Computed values

Within GGA-PBEsol, PbCdSTe [No. 160] is found to have a formation energy from the elements of -0.31 eV per atom.
CsCl-type MnRh was studied in BEEF-vdW, where its net magnetization equals 2.07 μB/atom.
Within r2SCAN meta-GGA, NbMnFe [No. 74] (ε_[100] = -1%, uniaxial) is found to have a density of states within about 0.2 eV of the Fermi energy of 1.204 states/eV per atom, an E_strained − E_unstrained of 1.140 meV per atom and a longitudinal stress in uniaxial tension (+) or compression (−) of -2.834 GPa.
Within DFT-LDA, C12H4F4Cl2O2 [No. 2] is found to have a harmonic mean of the directional hole effective masses of 2.221 m₀.
Within RPA@r2SCAN, Pd3Ni2AgIn2 [No. 160] is found to have a formation energy from the elements of -0.24 eV per atom.
Within GGA-PBEsol, Ag2CdGeS3Se [No. 8] is found to have a V/N of 23.0 Å3/atom.
Ti2CrN3 [No. 139] (-1.5% biaxial strain parallel to (001)) was studied in LAK, where its density of states within about 0.2 eV of the Fermi energy equals 0.434 states/eV per atom, its spin polarization P close to the Fermi level equals -0.66 %, its highest spin magnetic moment among all atomic sites equals 2.583 Bohr magnetons, its E_strained − E_unstrained equals 8.630 meV per atom and its mean in-plane normal stress in the tension-positive convention equals -10.14 GPa.
Ca3Ag2Sn [No. 123] was studied in GGA-PBEsol, where its V/N equals 25.0 Å3/atom.
Within GGA-PBEsol, MnRhCoGe [No. 216] (ε_[111] = -1%, uniaxial) is found to have a density of states within about 0.2 eV of the Fermi energy of 0.278 states/eV per atom, a Fermi velocity averaged over the Fermi surface of 5.858 10⁵ m/s, a spin polarization P close to the Fermi level of 85.54 %, a highest spin magnetic moment among all atomic sites of 3.319 Bohr magnetons, a magnetocrystalline anisotropy energy E_MCA (positive favors an easy axis) of -0.009 meV per atom and a MCA energy density (+ easy axis, − easy plane) of -0.119 MJ/m³.
Within HSE06+D3(BJ), C14H16Ag2N6O8 [No. 2] (P = 2 GPa) is found to have a calculated band-gap energy of 4.08 eV.
Within r2SCAN meta-GGA, Sc3IrGaAl2SnGe [No. 46] is found to have a D_calc of 6.433 g/cc, an average nearest-neighbor distance of 2.661 angstrom, a cell parameter a of 8.242 angstrom, a lattice parameter b of 11.79 angstrom, a cell parameter along the c axis of 6.823 angstrom and a ⟨dNN⟩ (Ir site, 9-fold coordination) of 2.647 angstrom.
Mo2AlN [P63/mmc] (+2% biaxial strain in the (11-20) plane, other dimensions held) was studied in WC, where its density of states within about 0.2 eV of the Fermi energy equals 0.727 states/eV per atom.
Hf3Rh2CoAl3 [No. 189] was studied in GGA-PBEsol, where its formation energy from the elements equals -0.75 eV per atom.
aluminum antimonide [No. 205] was studied in r2SCAN meta-GGA, where its ν (Hill average) equals 0.223, its empirical Vickers hardness estimate equals 5.607 GPa, its longitudinal sound velocity vl (polycrystalline) equals 4.775 km s⁻¹, its vt (polycrystal) equals 2.853 km s⁻¹ and its Debye temperature from elastic constants equals 313.1 K. Measurements on AlSb (F-43m) find a longitudinal speed of sound of 4.85 km/s (298 K), a transverse speed of sound of 2.84 km/s and a Debye temperature of 292 K. Measurements on AlSb (zinc blende, F-43m) find a microindentation hardness of 3.92 GPa (20 g load, PMT-3 microhardness tester). Measurements on AlSb (zincblende, F-43m) find a Poisson's ratio of 0.33.
B2 VRu was studied in TM, where its density of states within about 0.4 eV of the Fermi energy equals 1.652 states/eV per atom.
Within r2SCAN+D3(BJ), lead dioxide [No. 225] is found to have a V/N of 12.5 Å3/atom. Experiment gives PbO2 (P42/mnm) a volume of 13.88 Å³/atom (diffraction).
Within SevenNet-0 (machine-learned potential), Cu2ScAlSe4 [No. 121] is found to have an elastic tensor component C44 of 20.91 GPa and a ν (Hill average) of 0.384.
Ga4Al3As3Sb4 [No. 160] was studied in MACE-MPA-0 (machine-learned potential), where its lowest zone-center optical phonon frequency (negative if imaginary) equals 27.36 cm⁻¹.
Rb4ZrTiBi4 [I222] was studied in PET-OMat-S (machine-learned potential) (remark: without LO-TO splitting), where its ω_max(Γ) equals 239 cm⁻¹.
Within RS-DDH, Cs2ZnI4 [P21/m] (on the lattice of Cs2CdI4) is found to have a calculated direct band gap of 5.346 eV.
C3H6O [No. 14] (P = 6 GPa) was studied in r2SCAN+D3(BJ), where its largest O–ligand distance in the first coordination shell equals 1.218 angstrom and its change in cell volume equals -22.35 %.
Within GGA-PBEsol, Cs2RuF6 [P-3m1] is found to have a formation energy from the elements of -2.35 eV per atom.
Cu6AlGaPtO8 [F-43m] was studied in MACE-MPA-0 (machine-learned potential), where its lowest zone-center optical phonon frequency (negative if imaginary) equals -33.15 cm⁻¹.
scandium chloride [No. 59] was studied in r2SCAN+D3(BJ), where its photon energy at which the absorption coefficient reaches 10 μm⁻¹ equals 3.807 eV, its power reflection coefficient at 589 nm equals 11.44 %, its refractive index at a wavelength of 589 nm equals 2.022, its Im(ñ) at 589 nm equals 0.000, its refractive index at a wavelength of 193 nm equals 2.056 and its Im(ñ) at 193 nm equals 1.524.
Within r2SCAN meta-GGA, SrPbHf2O6 [No. 44] (-0.75% biaxial strain parallel to (100)) is found to have an optical transition energy (median) of 7.623 eV, an E_strained − E_unstrained of 1.857 meV per atom and a mean in-plane normal stress in the tension-positive convention of -2.715 GPa.
Within SCAN+rVV10, Li2HgSiSe4 [No. 40] is found to have an electron effective mass of 0.14 m₀.
hafnium oxysulfide [No. 198] was studied in HSE06@PBE, where its calculated direct band gap equals 4.864 eV.
Within GGA-PBEsol, PbGe3Te4 [R3m] is found to have an optical transition energy (median) of 1.706 eV.
Within HSE06 hybrid DFT, LaAuO2 [No. 58] is found to have a cell parameter a of 5.574 angstrom, a lattice parameter b of 6.451 angstrom, a cell parameter along the c axis of 3.809 angstrom, a D_calc of 8.919 g/cc, an average nearest-neighbor distance of 2.115 angstrom and a shortest Au nearest-neighbour distance of 2.000 angstrom.
Within HSE06 hybrid DFT, BaVAs2O8 [No. 12] is found to have a net magnetization of 0.08 μB/atom.
Within r2SCAN meta-GGA, Ta3CrAl2C2 [No. 156] (biaxially strained by +3% in the (0001) plane, cell otherwise fixed) is found to have an average nearest-neighbor distance of 2.306 angstrom, a shortest Cr nearest-neighbour distance of 2.030 angstrom and a largest Cr–ligand distance in the first coordination shell of 2.030 angstrom.
Within rigid-ion Morse (force field), orthorhombic-I ZrO2 [Pbca] (+1.6% biaxial strain in the (001) plane) is found to have an E_strained − E_unstrained of 9.238 meV per atom and a mean in-plane normal stress in the tension-positive convention of 8.056 GPa.